K2AgIn3Se6 (space group C2/c), on the r2SCAN+rVV10 structure by r2SCAN+rVV10 with independent particles and HSE06's gap, where absorption reaches 1 per μm → calculated optical bandgap (E$_{g}$^opt) 2.14 eV
xenotime YPO4 (space group I41/amd), on the r2SCAN structure by G0W0 and the Bethe-Salpeter equation, for the lowest exciton, which may be dark or indirect → calculated optical bandgap (E$_{g}$^opt) 8.14 eV; vs experiment: optical gap = 8.55 eV (powder, 7 K, exciton peak in VUV luminescence excitation spectrum)
strontium thiogallate (SrGa$_{2}$S$_{4}$) (space group Fddd), on the r2SCAN structure by G0W0 and the Bethe-Salpeter equation, for the lowest exciton, which may be dark or indirect → calculated optical bandgap (E$_{g}$^opt) 4.31 eV; vs experiment: band gap = 4.4 eV (orthorhombic)
pyrite-type OsS2 (space group Pa-3), on the r2SCAN structure by G0W0 and the Wannier-Mott model, for the lowest exciton, which may be dark or indirect (remark: estimated for the indirect exciton, with the direct one at 0.78 eV, and with the binding by the Wannier–Mott model) → calculated optical bandgap (E$_{g}$^opt) 0.45 eV; vs experiment: optical gap = 2.0 eV (300 K, direct)